When HfP2S6 (Fdd2, #43) is calculated with TPSS (remark: doubtful), the me* is 1.82 mₑ. When Zr2PbSrO6 (Pmm2, #25) (-0.8% biaxial strain in the (010) plane) is calculated with PBEsol (remark: doubtful), the me* is 1.24 mₑ. We ran PBE on Zr2LaNaO6 (Fm-3m, #225) (remark: doubtful) and found that its hole effective mass mh* harmonically averaged over directions is 1.527 mₑ. We ran r2SCAN on AlScGa2O6 (P1, #1) (+1% biaxial strain in the (100) plane) and found that its hole effective mass mh* harmonically averaged over directions is 3.832 mₑ, its strain-induced change in total energy is 1.489 meV/atom and its direction-averaged in-plane stress σip (positive for tension) is 2.189 GPa. When Ru2LaSi2 (I4/mmm, #139) is calculated with revPBE (remark: doubtful: it includes the strain energy of another functional's geometry), the enthalpy of formation is -0.84 eV/atom. When Pt4NiCo3 (Im-3m, #229) is calculated with EAM (force field), the lowest optical-branch frequency at the BZ center (negative for an imaginary mode) is 12.42 1/cm. We ran PBE+D3(BJ) on Ga3InSe2S2 (P3m1, #156) (-0.75% biaxial strain in the (0001) plane) and found that its a is 3.727 Å, its c-axis length is 15.97 Å, its density ρ is 4.720 g cm⁻³, its mean nearest-neighbour distance is 2.455 Å, its minimum distance from Ga to its nearest neighbors is 2.388 Å and its maximum distance from Ga to its first-shell neighbors is 2.615 Å. We ran PET-OMat-S (machine-learned potential) on Sn2NiAg5 (Pmm2, #25) and found that its atomic volume is 18.3 Å³ per atom. We ran MACE-MPA-0 (machine-learned potential) on GaLuSrO4 (I4mm, #107) and found that its lowest optical-branch frequency at the BZ center (negative for an imaginary mode) is -112.0 1/cm. We ran LDA on NbC (P63/mmc, #194) (on the lattice of NbN) and found that its N(E) within ~0.2 eV of EF is 0.535 states/eV per atom and its average Fermi velocity is 4.438 10⁵ m/s. We ran PBEsol on tetragonal perovskite VPbO3 (no spin) and found that its N(E) within ~0.4 eV of EF is 0.356 states/eV per atom and its energy relative to the ferromagnetically initialized configuration is -209.0 meV per V atom. When NiFeSi4 (R-3m, #166) is calculated with r2SCAN, the atomic volume is 12.7 Å³ per atom. We ran PET-OMat-S (machine-learned potential) on NiPtCoMn (Pmmm, #47) and found that its Voigt–Reuss–Hill shear modulus is 96.56 GPa, its Hill-averaged Young's modulus is 227.9 GPa, its VRH Poisson's ratio is 0.180, its longitudinal sound velocity vl (polycrystalline) is 4.505 km/s, its transverse wave speed cT in a polycrystalline solid is 2.814 km/s and its elastic-constant Debye temperature TD is 397.5 K. When MoWC (P3m1, #156) (-4.5% uniaxial strain along [1-100]) is calculated with MS2, the N(E) within ~0.2 eV of EF is 0.497 states/eV per atom and the average Fermi velocity is 6.606 10⁵ m/s. We ran PBEsol on Pd2CuAgNi2 (Amm2, #38) and found that its atomic volume is 15.1 Å³ per atom. When Sb2Te3 (Pnma, #62) is calculated with PET-OMAD-S+D3(BJ) (machine-learned potential), the atomic volume is 29.3 Å³ per atom. Experimentally, Sb2Te3 (R-3m) has a volume of 31.97 Å³/atom (302 K, diffraction). When PtTi3Si4 (P21/m, #11) (+1.2% uniaxial strain along [100]) is calculated with PET-MAD-S 1.6 (machine-learned potential), the atomic volume is 14.9 Å³ per atom. When Sn2SiGe3 (P3m1, #156) (-1% biaxial strain in the (0001) plane) is calculated with PBEsol, the atomic volume is 25.7 Å³ per atom. We ran r²SCAN+rVV10 on GaTlSSe (P-6m2, #187) and found that its atomic volume is 25.9 Å³ per atom. When Hg2Cd2SSeTe2 (Pmm2, #25) is calculated with PET-OMat-S (machine-learned potential), the atomic volume is 32.4 Å³ per atom. When ordered In0.5Ga0.5S (P63mc, #186) (-1.5% biaxial strain in the (0001) plane) is calculated with LDA, the me* is 0.16 mₑ. We ran PET-OMAD-S+D3(BJ) (machine-learned potential) on SnS2 (Fd-3m, #227) and found that its Voigt–Reuss–Hill shear modulus is 30.28 GPa, its Hill-averaged Young's modulus is 74.46 GPa, its elastic stiffness c11 is 73.62 GPa, its elastic stiffness c12 is 32.07 GPa, its elastic stiffness c44 is 38.97 GPa and its VRH Poisson's ratio is 0.230. We ran PBEsol on a two-dimensional crystal of HfSnO3 and found that its a is 5.378 Å, its mean nearest-neighbour distance is 2.090 Å and its separation of the outermost nuclei along the surface normal is 4.372 Å. We ran HSE06@PBE on β-Li3AsO4 (+0.5% biaxial strain in the (001) plane) and found that its theoretical energy gap is 6.03 eV.